DFT results

DFT-PBEsol predicts that Ag1 Li1 N2 Pb1 (P4̄m2) has a volume per atom of 14.8 Å³/atom. HSE06@PBE predicts that Cd6S5Se (Cm) (+3% biaxial strain in the (001) plane, other dimensions held) has a theoretical lowest direct bandgap of 1.751 eV. DFT-PBEsol gives SrNiOTe (Cmcm) (at 2 GPa) a d_max from Sr to its first coordination shell of 2.539 Å and a volume change of -3.975 %. DFT-PBEsol gives SnSiO4 (Cmmm) (remark: without LO-TO splitting) a highest optical phonon frequency at Γ of 827 cm-1. HSE06@PBE predicts that ordered W₀.₅Mo₀.₅O₃ (P4/n) (-0.75% uniaxial deformation along [100]) has a theoretical lowest direct bandgap of 2.261 eV. DFT-r2SCAN predicts that C4 Nb3 Zr1 (R3̄m) has a volume per atom of 11.7 Å³/atom. optB86b-vdW predicts that ordered VS₀.₅Se₁.₅ (P3m1) (-2% biaxial strain parallel to (0001)) has a net spin moment of 0.26 Bohr magnetons per atom. DFT (LDA) gives Cd1 Se1 Sn1 Te1 (R3m) a ⟨vF⟩ of 5.731 10⁵ m/s, an isotropic shear modulus μ (Hill approximation) of 23.61 GPa, a Hill Young's modulus EH of 62.50 GPa, an elastic modulus C11 of 92.78 GPa, an elastic modulus C12 of 42.45 GPa and an elastic modulus C13 of 46.46 GPa. PET-OMat-S (machine-learned potential) predicts that gamma-Si3N4 (Fd-3m) has a relative energy E_rel (reference: P31c structure) of 155.2 meV per atom. SevenNet-l3i5 (machine-learned potential) predicts that CdHgZn2S4 (P3m1) (P3m1 order with 20% unlike pairs) has a volume per atom of 23.4 Å³/atom. GFN1-xTB (tight binding) predicts that Ni1 Si2 (Fm3̄m) (-0.8% biaxial strain parallel to (110)) has a volume per atom of 14.9 Å³/atom. In experiments on unstrained Ni1 Si2 (Fm-3m), the volume is 13.17 Å³/atom (diffraction). DFT-PBEsol gives C2 Si1 W1 (P3m1) (under biaxial strain of +2.4% in the (101̄0) plane, other dimensions fixed) a theoretical band-gap energy of 0.00 eV. MACE-MPA-0 (machine-learned potential) gives ordered Ga₂.₅Al₂.₅C₃P (P3m1) a ΔHf of 0.14 eV per atom. SevenNet-l3i5 (machine-learned potential) gives Ge4 Ni1 Pd2 Pt1 (Pm) (+1.5% biaxial strain parallel to (100)) a total energy per atom referenced to zero strain of 2.387 meV per atom and a mean biaxial stress (tension positive) of 1.610 GPa. PBE+D3(BJ) predicts that ordered HfSe₀.₇₅S₁.₂₅ (P3m1) has a volume per atom of 22.6 Å³/atom. PBE0 predicts that Hf1 S2 Se2 Sn1 (P3m1) (-2.4% biaxial strain parallel to (0001)) has a theoretical band-gap energy of 1.72 eV. DFT-PBE predicts that Ni (-1.5% uniaxial deformation along [110]) has a volume per atom of 10.8 Å³/atom. As measured, unstrained Ni (Fm-3m) has a volume of 10.94 Å³/atom (diffraction). DFT-PBE gives ordered ZnS₀.₅Se₀.₅ (P4̄m2) (+0.75% biaxial strain parallel to (110)) a static dielectric constant of 10.2. DFT-PBEsol predicts that ordered Cd₀.₇₅Zn₀.₂₅Te₀.₅Se₀.₅ (Pm) has a theoretical lowest direct bandgap of 0.380 eV. Stillinger-Weber (force field) gives Cd1 Te1 (at a pressure of 2 GPa) a volume per atom of 32.3 Å³/atom. In the lab, Cd1 Te1 (F-43m) at ambient pressure shows a volume of 34.01 Å³/atom (diffraction). DFT-PBEsol gives ordered W₀.₅Mo₀.₅N (C2/c) (remark: doubtful: the cells may differ in a second way, such as a distortion that only some of them made, so their differences needn't come from the stated change) a density of states N(E) averaged over approximately EF ± 0.4 eV of 0.452 states/eV per atom. revPBE predicts that C1 N4 Ti4 V1 (Immm) (-1.6% biaxial strain parallel to (001)) has a density of states N(E) averaged over approximately EF ± 0.2 eV of 0.442 states/eV per atom. DFT-r2SCAN gives ZrVN2 (P4/mmm) (remark: doubtful) a spin polarization near the Fermi level of 47.79 % and a largest single-site spin moment (m_max) of 1.795 Bohr magnetons. DFT (LDA) gives HfNb5CN5 (P3m1) (at 8 GPa) a density of states N(E) averaged over approximately EF ± 0.4 eV of 0.399 states/eV per atom.